Computed values

La-123 (La-123), -1.5% biaxial strain in the (001) plane by DFT (PBE) => a-axis lattice constant 3.854 Å, unit-cell parameter b 3.925 Å, c-axis lattice parameter 12.08 Å, ρ 6.508 g/cm³, average distance from each atom to its closest neighbor 2.109 Å, minimum first-shell distance around Cu 1.881 Å [observed: Ba2LaCu3O7 (Pmmm): a = 3.897, b = 3.934, c = 11.791 Å (X-ray powder diffraction, on the paper's own axes)]
Mg2Zn3O5 [Immm], at 4 GPa by DFT (PBE) => a-axis lattice constant 2.904 Å, unit-cell parameter b 4.433 Å, c-axis lattice parameter 16.78 Å, ρ 4.991 g/cm³, average distance from each atom to its closest neighbor 1.973 Å, ⟨dNN⟩ (Mg site, 8-fold coordination) 2.430 Å
delta′-dititanium nitride, -1% biaxial strain in the (001) plane by DFT (PBEsol) => a-axis lattice constant 4.067 Å, c-axis lattice parameter 8.825 Å, ρ 4.994 g/cm³, average distance from each atom to its closest neighbor 2.039 Å, minimum first-shell distance around Ti 2.039 Å, d_max from Ti to its first coordination shell 2.040 Å [observed: unstrained Ti2N (P42/mnm): density = 4.91 g/cm³ (X-ray density); unstrained Ti2N (δ, I41/amd): a = 4.149, c = 8.786 Å]
δ2-molybdenum mononitride, -0.5% biaxial strain in the (0001) plane by DFT (PBEsol) => a-axis lattice constant 2.817 Å, c-axis lattice parameter 5.663 Å, ρ 9.384 g/cm³, average distance from each atom to its closest neighbor 2.156 Å, minimum first-shell distance around N 2.156 Å, d_max from N to its first coordination shell 2.156 Å [observed: unstrained MoN (hexagonal): density = 9.18 g/cm³ (theoretical density)]
AlGaP2 [P-4m2], -0.75% uniaxial strain along [001] by DFT (PBEsol) => a-axis lattice constant 3.868 Å, c-axis lattice parameter 5.411 Å, ρ 3.255 g/cm³, average distance from each atom to its closest neighbor 2.360 Å, minimum first-shell distance around Al 2.361 Å, d_max from Al to its first coordination shell 2.361 Å
FeTeS [P2_1/c], +2% uniaxial strain along [010] by DFT (PBE) => a-axis lattice constant 5.880 Å, unit-cell parameter b 6.045 Å, c-axis lattice parameter 5.948 Å, ρ 6.796 g/cm³, average distance from each atom to its closest neighbor 2.387 Å, minimum first-shell distance around Te 2.473 Å
HfTiN2 [P4/nmm] by DFT (PBE) => a-axis lattice constant 3.125 Å, c-axis lattice parameter 8.832 Å, ρ 9.796 g/cm³, average distance from each atom to its closest neighbor 2.122 Å
moissanite-6H (silicon carbide), -2.4% biaxial strain in the (11-20) plane by DFT (PBEsol) => a-axis lattice constant 3.032 Å, c-axis lattice parameter 14.74 Å, ρ 3.348 g/cm³, average distance from each atom to its closest neighbor 1.854 Å, minimum first-shell distance around Si 1.854 Å, d_max from Si to its first coordination shell 1.872 Å [observed: unstrained SiC (α (6H), P63mc): density = 3.2 g/cm³; unstrained SiC (α, hexagonal, P63mc): a = 3.073, c = 15.08 Å]